DFT results

We ran PET-OMAD-S (machine-learned potential) on Cu6Ga2BiSb [P-6m2] and found that its formation enthalpy is 0.18 eV per atom. We ran DFT-HSE06 on Hf2ZrVO8 [P-42m] and found that its highest spin magnetic moment among all atomic sites is 0.971 μ_B. We ran PET-MAD-S 1.6 (machine-learned potential) on Sc4AgZn2Al [C2/m] (C2/m-ordered) and found that its V/N is 19.2 Å³ per atom. We ran PET-OMat-S (machine-learned potential) on Zr2N2Te [Immm] and found that its lowest ω_opt(Γ) (< 0 if imaginary) is 24.44 1/cm. When AlAsO4 [C2] is calculated with MACE-MPA-0 (machine-learned potential), the V/N is 16.8 Å³ per atom. Experimentally, AlAsO4 (P3121) has a volume of 13.63 Å³/atom (293 K, diffraction). When Co2CuAl [P4/mmm] is calculated with EAM (force field), the elastic tensor component C44 is 57.21 GPa, the Poisson's ratio (Hill) is 0.322, the polycrystalline P-wave velocity is 4.434 km s⁻¹, the polycrystalline shear wave velocity is 2.274 km s⁻¹ and the Debye temperature Θ_D from the average sound velocity is 326.1 K. We ran MS0 on ordered GaTe0.125Se0.5S0.375 [P3m1] (remark: doubtful: it includes the strain energy of another functional's geometry) and found that its formation enthalpy is -0.55 eV per atom. We ran DFT-r2SCAN on Pb2CPNIBr [Pm] and found that its electron effective mass m* is 0.70 m_0.